Simulation summary

We ran PBEsol on In5As4Sb (R3m) and found that its volume is 29.4 Å³ per atom.
When BaCd$_{2}$Pb$_{3}$S$_{6}$ (C2/m) is calculated with r²SCAN, the mean distance d$_{avg}$ of the 6 nearest atoms from the Cd site is 2.813 Å.
We ran PBEsol on La$_{2}$C (P-3m1) and found that its intrinsic resistivity at 300 K is 43.0 μΩ cm.
As measured, ZrNi (Cmcm) has a volume of 16.65 Å³/atom (diffraction). We ran PET-OMAD-S (machine-learned potential) on CrB-type ZrNi and found that its volume is 16.1 Å³ per atom.
When Pd$_{2}$In$_{3}$ (P-3m1) is calculated with HSE03, the volume is 20.1 Å³ per atom.
When CaNbB$_{4}$ (P6/mmm) is calculated with PBEsol, the formation enthalpy is -0.60 eV per atom.
When chalcopyrite CdSnSb$_{2}$ ((100) plane strained biaxially by -2.4%) is calculated with HSE06, the computed band gap is 0.22 eV.
When BaSrCaFeSe$_{6}$ (F-43m) is calculated with HSE06, the volume is 27.7 Å³ per atom.
When C$_{2}$MgN$_{2}$S$_{2}$ (P2$_{1}$/c) is calculated with HSE06+D3(BJ), the computed band gap is 4.41 eV.
We ran r²SCAN on KScCdF6 (P312) and found that its formation enthalpy is -3.39 eV per atom.
We ran PBEsol on CaCoAlSi2 (I-4m2) and found that its bulk modulus K is 107 GPa.
We ran LDA on 4H-carborundum (+1.6% [11-20] uniaxial strain) and found that its strain energy is 3.744 meV/atom and its uniaxial stress (tension positive) is 7.396 GPa.
We ran r²SCAN on NiAgTe (F-43m) (lattice fixed to that of NiCuTe) and found that its net magnetic moment μ is 0.00 μB per atom.
We ran HSE06 on AgZnVO$_{4}$ (I-4) ((100) plane strained biaxially by -0.8%) (remark: without LO-TO splitting) and found that its maximum zone-center phonon frequency (no LO-TO splitting) is 891 cm^-1.
We ran N12 on LaIrAl3 (I4mm) (on the lattice of LaIrGa3) and found that its electronic density of states near the Fermi level (within about 0.2 eV) is 0.622 states/eV per atom.
We ran HSE12+SOC on Lu2OSeF2 (R-3m) (+1% biaxial strain in the (11-20) plane) and found that its computed band gap is 3.86 eV.